| Compound | Space group | System | Functional | Remark | Result | experiment |
|---|---|---|---|---|---|---|
| Sr2Ta2O7 | C2/m | - | SCAN+rVV10 | - | volume 18 Å³ per atom | Sr2Ta2O7 (Cmc21): volume = 13.84 Å³/atom (diffraction) |
| ordered Mg₀.₅Cd₀.₅SiAs₂ | I4̄ | - | PBEsol+D3 | - | lowest optical phonon at the zone centre (negative if imaginary) 57.32 cm⁻¹ | - |
| ZrZnCu₂S₄ | Pmn2₁ | - | BLYP | - | hole mass (harmonic mean over directions) 1.149 m_e | - |
| PtHfGe | Pnma | - | r2SCAN | - | longest distance from Hf to its first shell of neighbours 3.473 Å | - |
| Ni₃CrSe₂S₂ | Cmm2 | - | PBEsol | without LO-TO splitting | highest zone-center phonon frequency 448 cm⁻¹ | - |
| Sr₂P₂O₂Se₃ | C2/m | - | TASK | - | computed smallest direct gap 1.362 eV | - |
| delafossite InAgO₂ | - | - | LDA | doubtful: the gap is so narrow that the bands may be inverted | hole mass (harmonic mean over directions) 1.151 m_e | - |
| ordered Ni₂Sn₀.₅Si₀.₅O₄ | F4̄3m | two-up, two-down spin sequence | HLE17 | - | largest spin moment on one atom 1.595 μB | - |
| MoO₂ | Pa3̄ | +1.2% [001]/[110] shear strain | HSE06 | - | net magnetic moment 0.7 μB per atom | - |
| Bi₂Ba₂O₇ | C2/m | biaxial ε∥ = -3.6%, (010) plane | r2SCAN | - | mean electron effective mass 0.63 electron masses | - |
| Nb₂TaS₃Se₃ | P3m1 | - | LDA | doubtful: it includes the strain energy of another functional's geometry | formation energy -1.0 eV per atom | - |
| bcc Sn | Im-3m | at 1.5 GPa | PBEsol | - | computed band gap 0.0 eV | Sn (α) at ambient pressure: band gap = 0.0 eV (0 K, direct) |
| HgCuAgGeTe₄ | I4̄ | -0.8% uniaxial deformation along [110] | PBEsol | - | volume 30 Å³ per atom | - |
| BiAuCs₂ | Cmcm | biaxial ε∥ = -1.5%, (001) plane | r2SCAN | - | energy relative to the unstrained cell 1.873 meV/atom; mean in-plane stress, positive in tension -0.429 GPa | - |
| double perovskite YBa₂SbO₆ | - | - | mBJ | - | onset of strong absorption (10 per μm) 6.218 eV; reflectance at 589 nm 9.884 %; refractive index at 589 nm 1.917; extinction coefficient at 589 nm 0.000; refractive index at 193 nm 2.714; extinction coefficient at 193 nm 0.290 | - |
| Pd₂MgCaSi₂ | P3̄m1 | +1% uniaxial deformation along [112̄0] | PET-OMAD-S (machine-learned potential) | - | volume 18 Å³ per atom | - |